Simulation summary

We ran MACE-MPA-0 (machine-learned potential) on Ta₅Co₁₁ (space group P4mm) and found that its minimum optical phonon frequency ω_min at the Γ point (imaginary modes negative) is 59.58 1/cm.
We ran DFT (r2SCAN) on otavite (CdCO3) (space group R-3c) and found that its minimum optical phonon frequency ω_min at the Γ point (imaginary modes negative) is 89.82 1/cm, its mean clamped-ion dielectric constant is 3.129, its isotropically averaged refractive index n(λ → ∞) is 1.769 and its linear birefringence (e-ray index minus o-ray index) is -0.221. Experimentally, it has a refractive index of 1.83 (at 589 nm, in the basal plane, tabulated mineral optical data).
We ran DFT (r2SCAN) on MgZnO2 (space group P3m1) and found that its minimum optical phonon frequency ω_min at the Γ point (imaginary modes negative) is 134.8 1/cm, its mean clamped-ion dielectric constant is 3.434 and its isotropically averaged refractive index n(λ → ∞) is 1.853.
We ran PET-OMAD-S+D3(BJ) (machine-learned potential) on ZrSi5N8 (space group Pm) and found that its minimum optical phonon frequency ω_min at the Γ point (imaginary modes negative) is -32.44 1/cm.
When a two-dimensional (2D) nanosheet of ordered W₀.₅Mo₀.₅Se₂ (uniaxially strained in-plane by +0.75%, normal to a shortest lattice vector) is calculated with GFN1-xTB (tight binding), the minimum optical phonon frequency ω_min at the Γ point (imaginary modes negative) is 88.08 1/cm.
We ran PET-OMat-S (machine-learned potential) on Fe2Au3Ni3 (space group Pmmm) and found that its minimum optical phonon frequency ω_min at the Γ point (imaginary modes negative) is 64.00 1/cm.
When RuIr₂VO₈ (space group Cmm2) is calculated with PET-OMat-S (machine-learned potential), the minimum optical phonon frequency ω_min at the Γ point (imaginary modes negative) is 169.4 1/cm.
When CoNi₂Sn₆ (space group P3̄m1) is calculated with SevenNet-0 (machine-learned potential), the minimum optical phonon frequency ω_min at the Γ point (imaginary modes negative) is 47.58 1/cm.
We ran DFT-PBE on Pb2CGe (space group R3m) and found that its minimum optical phonon frequency ω_min at the Γ point (imaginary modes negative) is 40.03 1/cm.
When perovskite-type LaRh₃B (+2.25% [001] uniaxial strain) is calculated with WC, the minimum optical phonon frequency ω_min at the Γ point (imaginary modes negative) is 59.63 1/cm.
When c-BN (-2.4% [110] uniaxial strain) is calculated with DFT (r2SCAN), the minimum optical phonon frequency ω_min at the Γ point (imaginary modes negative) is 1037 1/cm and the mean clamped-ion dielectric constant is 4.444. As measured, unstrained BN (zincblende, F-43m) has an electronic permittivity of 4.5.
We ran CHGNet 0.3.0 (machine-learned potential) on a two-dimensional (2D) nanosheet of TaS₂ (ε_biax = -1.6% in plane) and found that its minimum optical phonon frequency ω_min at the Γ point (imaginary modes negative) is 149.6 1/cm.
We ran DFT-PBE on MgTiAgTl (space group F4̄3m) (lattice parameters set to MgHfAgTl values) and found that its minimum optical phonon frequency ω_min at the Γ point (imaginary modes negative) is 72.45 1/cm.
We ran DFT-PBE on Zr₂CrB₂ (space group P4/mbm) (remark: not the ground state) and found that its minimum optical phonon frequency ω_min at the Γ point (imaginary modes negative) is 116.2 1/cm.
When CoPt₂RuSi₄ (space group Pm) is calculated with SevenNet-0 (machine-learned potential), the minimum optical phonon frequency ω_min at the Γ point (imaginary modes negative) is 61.47 1/cm.
We ran Stillinger-Weber (force field) on wurtzite CdSe (space group P6₃mc) (+3% axial strain along [0001] at fixed cross-section) and found that its minimum optical phonon frequency ω_min at the Γ point (imaginary modes negative) is 72.50 1/cm.
When B2 NiZn (-2.4% [001] uniaxial strain) is calculated with MACE-MPA-0 (machine-learned potential), the minimum optical phonon frequency ω_min at the Γ point (imaginary modes negative) is 209.2 1/cm.
We ran PET-MAD-S 1.6 (machine-learned potential) on a sheet of BiSc3Se2Te4 and found that its minimum optical phonon frequency ω_min at the Γ point (imaginary modes negative) is 38.71 1/cm.
When CrMnB8 (space group P2/m) is calculated with SevenNet-l3i5 (machine-learned potential), the minimum optical phonon frequency ω_min at the Γ point (imaginary modes negative) is 207.6 1/cm.
When BeZn₃Te₄ (space group P3m1) (applied [11̄00]–[0001] shear of +5.4%) is calculated with PET-OMat-S (machine-learned potential), the minimum optical phonon frequency ω_min at the Γ point (imaginary modes negative) is 34.58 1/cm.
When ordered Sc₀.₅Al₀.₅N (space group P4/mmm) is calculated with PET-MAD-S 1.6 (machine-learned potential), the minimum optical phonon frequency ω_min at the Γ point (imaginary modes negative) is 171.3 1/cm.
We ran PET-MAD-S 1.6 (machine-learned potential) on La₃Si₇ (space group Cmmm) and found that its minimum optical phonon frequency ω_min at the Γ point (imaginary modes negative) is -196.4 1/cm.
We ran MACE-MPA-0 (machine-learned potential) on VWO5 (space group Amm2) and found that its minimum optical phonon frequency ω_min at the Γ point (imaginary modes negative) is -452.1 1/cm.
When wurtzite ZnO (space group P63mc) is calculated with CHGNet 0.3.0 (machine-learned potential), the minimum optical phonon frequency ω_min at the Γ point (imaginary modes negative) is 90.70 1/cm.